Compound, Symmetry, Case, Method, Cell volume per atom [Å³/atom], measured
delafossite PdCoO2, -, -1.2% biaxial strain in the (0001) plane, r²SCAN+SOC, 10, -
tetragonal Zn2GeSiSb4, No. 82, -, optB88-vdW, 30, -
Sb3GaP4, P3m1, -, HSE06 hybrid DFT, 32, -
orthorhombic LiInSeS, No. 24, -, AM05, 24, -
CuAl2-type CuIn2, -, -, HSE06 hybrid DFT, 20, -
monoclinic In2BNP2, No. 8, -1.5% uniaxial strain along [001], MACE-MPA-0 (machine-learned potential), 17, -
monoclinic NaY2AgSe4, No. 10, -, HSE06 hybrid DFT, 25, -
CaZrTiPt2, I-4m2, -, r2SCAN meta-GGA, 22, -
hexagonal Co3Si, No. 194, +2% biaxial strain in the (10-10) plane, HISS, 10, -
tetragonal Ba2IrO4, No. 139, -0.5% biaxial strain in the (110) plane, r2SCAN meta-GGA, 15, -
rhombohedral As2Te3, -, +1.6% biaxial strain in the (0001) plane, PET-OMAD-S+D3(BJ) (machine-learned potential), 26, unstrained As2Te3 (C2/m): volume 28.45 Å³/atom (diffraction)
tetragonal BaAg3Si, No. 107, -, HSE06 hybrid DFT, 24, -
rhombohedral RbCeS2, No. 166, +2.4% uniaxial strain along [1-100], HSE06 hybrid DFT, 30, "unstrained RbCeS2 (R-3m): volume 29.77 Å³/atom (293 K, diffraction)"
rhombohedral RbLi2As, No. 166, -, MS2, 25, -
orthorhombic ZrCoZn, No. 63, -0.8% uniaxial strain along [001], r2SCAN meta-GGA, 15, -
monoclinic NSe, No. 15, at 2 GPa, DFT-LDA, 15, -
3R-NbSe2, -, -, optB88-vdW, 23, volume 21.62 Å³/atom (diffraction)
Li2AcAlSe3S, Cm, -, SCAN+rVV10, 23, -
tetragonal BaMgPt2In, No. 119, -, SCAN, 23, -
orthorhombic La2Ir2Au, No. 71, -, r2SCAN meta-GGA, 23, -
monoclinic Pb2CdSnTe4, No. 10, -, GGA-PBEsol, 31, -
tetragonal CoAlGe, No. 129, -1% biaxial strain in the (110) plane, r²SCAN+rVV10, 14, -
monoclinic NbWTe4, No. 8, -, rVV10, 27, -
ZrCuAg2, I-4m2, -, r²SCAN+SOC, 17, -
tetragonal NaBaTa2O6, No. 123, -, r2SCAN meta-GGA, 13, -
V3W5, Im-3m, -, HSE12, 15, -
Ga2Al4N3As3, Cm, -, GGA-PBEsol, 16, -
orthorhombic Ba2HfTiRh2P4, No. 21, -, HISS+SOC, 21, -
MgZn4O5, R3m, -, PET-OMAD-S+D3(BJ) (machine-learned potential), 12, -
RbLi2ScSb2, P-3m1, -, MACE-MPA-0 (machine-learned potential), 27, -
cubic TaCr2, No. 227, +1% uniaxial strain along [111], LAK, 14, unstrained TaCr2 (P63/mmc): volume 14.11 Å³/atom (diffraction)
tetragonal MgZr3, No. 139, -0.75% biaxial strain in the (001) plane, r2SCAN meta-GGA, 22, -